Computed values

Q: What does PBEsol give for Al1 As2 Ga1 (Pmn2₁)?
A: The density is 4.452 g/cm³ and the mean distance to the nearest neighbour is 2.458 Å.

Q: What does PBE give for Ag2 Se4 Sr1 Zr1 (Cmm2)?
A: The density is 5.691 g/cm³, the mean distance to the nearest neighbour is 2.689 Å, the lattice constant a is 9.168 Å, the lattice constant b is 9.808 Å, the lattice constant c is 4.611 Å and the mean distance from the Se site to its first shell of neighbours is 2.747 Å.

Q: What does PBEsol give for IrCuAl4 (Cmmm)?
A: The density is 6.083 g/cm³, the mean distance to the nearest neighbour is 2.529 Å, the lattice constant a is 5.433 Å, the lattice constant b is 8.518 Å, the lattice constant c is 4.290 Å and the mean distance from the Ir site to its 10 nearest neighbours is 2.571 Å.

Q: What does r2SCAN give for Ge1 La2 O7 Si1 (Cm)?
A: The density is 4.856 g/cm³, the mean distance to the nearest neighbour is 1.811 Å, the lattice constant a is 7.351 Å, the lattice constant b is 9.550 Å, the lattice constant c is 4.869 Å and the β of the conventional cell is 101.0 °.

Q: What does PBE give for LaIn3 (Pm-3m)?
A: The density is 7.278 g/cm³, the mean distance to the nearest neighbour is 3.391 Å, the lattice constant a is 4.796 Å and the mean distance from the In site to its 12 nearest neighbours is 3.391 Å.
Experimentally, LaIn3 (Pm-3m) has a = 4.732 Å.

Q: What does PBE give for Hf1 O6 Pb2 Ti1 (Amm2)?
A: The density is 8.736 g/cm³, the mean distance to the nearest neighbour is 2.046 Å, the lattice constant a is 4.057 Å and the lattice constant c is 8.566 Å.

Q: What does PBEsol give for magnesium titanate (I4/mcm)?
A: The density is 3.862 g/cm³, the mean distance to the nearest neighbour is 1.982 Å, the lattice constant a is 5.250 Å, the lattice constant c is 7.499 Å and the mean distance from the Ti site to its 6 nearest neighbours is 1.928 Å.
Experimentally, MgTiO3 (hexagonal, R-3) has a density of 3.85 g/cm³ (298 K).

Q: What does r2SCAN give for cubic perovskite barium zirconate (+1.5% uniaxial strain along [001])?
A: The density is 6.117 g/cm³, the mean distance to the nearest neighbour is 2.278 Å, the shortest distance from Zr to its first shell of neighbours is 2.097 Å, the longest distance from Zr to its first shell of neighbours is 2.135 Å and the mean transverse strain is -0.305 %.
Experiment gives unstrained BaZrO3 (cubic, Pm-3m) a density of 6.26 g/cm³ (theoretical (X-ray) density).

Task: estimate the PBEsol result for Ru3Pt (Immm).
Answer: density 14.46 g/cm³, mean distance to the nearest neighbour 2.557 Å, lattice constant a 2.670 Å, lattice constant b 4.531 Å, lattice constant c 9.458 Å and mean distance from the Pt site to its 14 nearest neighbours 2.855 Å

Q: What does r2SCAN give for C15 ZrV₂ (-1.2% biaxial strain in the (001) plane)?
A: The density is 6.484 g/cm³, the mean distance to the nearest neighbour is 2.714 Å, the shortest distance from Zr to its first shell of neighbours is 3.016 Å, the longest distance from Zr to its first shell of neighbours is 3.180 Å and the strain normal to the (001) plane is 2.632 %.
In the lab, unstrained ZrV2 (Fd-3m) shows a density of 6.4 g/cm³.

Q: What does PBE give for Hg1 N1 Sr1 (P4₂/mmc)?
A: The density is 7.416 g/cm³, the mean distance to the nearest neighbour is 2.389 Å, the lattice constant a is 4.350 Å, the lattice constant c is 7.151 Å and the mean distance from the Hg site to its 2 nearest neighbours is 2.175 Å.

Task: estimate the PBEsol result for I1 K4 P1 (R3̄m).
Answer: density 2.020 g/cm³, mean distance to the nearest neighbour 3.239 Å, lattice constant a 5.636 Å, lattice constant c 28.18 Å and mean distance from the I site to its 8 nearest neighbours 3.751 Å

Q: What does PBE give for La3 Pb1 (Pm3̄m)?
A: The density is 7.854 g/cm³, the mean distance to the nearest neighbour is 3.599 Å, the lattice constant a is 5.090 Å and the mean distance from the Pb site to its 12 nearest neighbours is 3.599 Å.

Q: What does PBEsol give for Co1 Ru2 Sn1 (P4/mmm)?
A: The density is 11.07 g/cm³ and the mean distance to the nearest neighbour is 2.614 Å.

Task: estimate the PBE result for NbSiCSn (P3m1).
Answer: density 5.619 g/cm³, mean distance to the nearest neighbour 2.203 Å, lattice constant a 3.468 Å, lattice constant c 14.29 Å and mean distance from the Nb site to its first shell of neighbours 2.538 Å

Task: estimate the PBEsol result for Ni3CoB4 (Pm).
Answer: density 7.416 g/cm³, mean distance to the nearest neighbour 1.943 Å, lattice constant a 3.901 Å, lattice constant b 2.962 Å, lattice constant c 5.391 Å and β of the conventional cell 90.41 °